Calculated properties

W3CuY4Sr8O24 (P-1); HSE06; computed Eg (direct): 2.79 eV; ρ_calc: 6.16 g/cc; E_hull (compound itself excluded from the hull): 43 meV atom⁻¹
Ba2P7I (P21/m); HSE06; computed Eg (direct): 2.65 eV
Mg2BN2Br (C2/c); HSE06; computed Eg (direct): 5.09 eV; computed band gap including spin-orbit coupling: 4.61 eV
sodium titanium oxide (Na2Ti2O5) (C2/m); HSE06; computed Eg (direct): 4.89 eV
ZrOTe (P4/nmm); HSE06; computed Eg (direct): 1.50 eV; computed band gap including spin-orbit coupling: 1.02 eV
ordered CaTe0.2S0.8 (I4/mmm); HSE06; computed Eg (direct): 2.66 eV
β-SnS; HSE06; computed Eg (direct): 1.11 eV; computed band gap including spin-orbit coupling: 0.55 eV [measured: SnS (Pnma): band gap = 1.01 eV (powder, diffuse reflectance spectroscopy); SnS (orthorhombic, Pnma): smallest direct gap = 1.3 eV (approximate)]
silver aluminum chromium sulfide (AgAlCr4S8) (F-43m); HSE06; computed Eg (direct): 2.38 eV; ρ_calc: 3.87 g/cc; E_hull (compound itself excluded from the hull): -22 meV atom⁻¹
AlCdSbS (Pca21); HSE06; computed Eg (direct): 1.93 eV
calcium niobium oxide (CaNbO4) (P-1); HSEsol; computed Eg (direct): 4.82 eV; ρ_calc: 3.96 g/cc
cesium strontium niobium oxide (CsSr2Nb3O10) (P4/mmm); HSE06; computed Eg (direct): 3.42 eV; ρ_calc: 5.19 g/cc; E_hull (compound itself excluded from the hull): -8 meV atom⁻¹
Ag2MgGeO4 (I-4); HSE06; computed Eg (direct): 2.19 eV